DFT results

ordered In1.5Al0.5S3 in Cm, under an applied pressure of 4 GPa by r²SCAN+D3(BJ) (remark: without LO-TO splitting) → highest optical phonon frequency at Γ 557 cm-1
Ta in Im-3m, -1% uniaxial strain along [001] by BEEF-vdW → atomic volume 18.3 A^3/atom; vs lab value: unstrained Ta (Im-3m): volume = 18.01 Å³/atom (diffraction)
RuNiCu in P3m1 by PBEsol+SOC → calculated band gap Eg 0.00 eV
ordered AlAs0.5Sb0.5 in P3m1 by M06-2X → calculated band gap Eg 2.96 eV
kesterite CuAgZnSnS4 by BEEF-vdW → atomic volume 22.4 A^3/atom
HgZn4Te4S in I-4 by DFT-HSE06 → enthalpy of formation -0.59 eV/atom
V4InSiC2 in P-6m2 by DFT-HSE06 → calculated band gap Eg 0.00 eV
Zr2N2O in C2/m by r²SCANh → atomic volume 14.7 A^3/atom